Simulation summary

BaSc2B2O7 (space group Cmcm) / HSE06 / calculated smallest direct gap: 6.644 eV
SrBi2PbO6 (space group R3) / AM05 / calculated smallest direct gap: 2.003 eV
Na3LaCl6 (space group R3) / PBEsol+SOC / calculated smallest direct gap: 4.706 eV
B$_2$AsN (space group R3m, #160) / HSE06 (remark: doubtful) / calculated smallest direct gap: 0.701 eV
W$_2$SO$_5$ (space group P4mm, #99), +2.4% shear strain between [001] and [110] / mBJ / calculated smallest direct gap: 1.663 eV
thortveitite-type In$_2$Ge$_2$O$_7$, -1.2% biaxial strain in the (100) plane / HSE06 / calculated smallest direct gap: 3.982 eV / energy relative to the unstrained cell: 2.602 meV/atom / mean in-plane stress, positive in tension: -2.450 GPa; vs measured: unstrained In2Ge2O7 (C2/m): band gap 4.43 eV
BaF$_2$ (space group P4/nmm, #129) / DD-r²SCANH+SOC / calculated smallest direct gap: 11.25 eV; vs measured: BaF2 (Fm-3m): smallest direct gap 11.0 eV (far-UV reflectance)
stannite Cu2HgSnTe4 / HSE06 / calculated smallest direct gap: 0.363 eV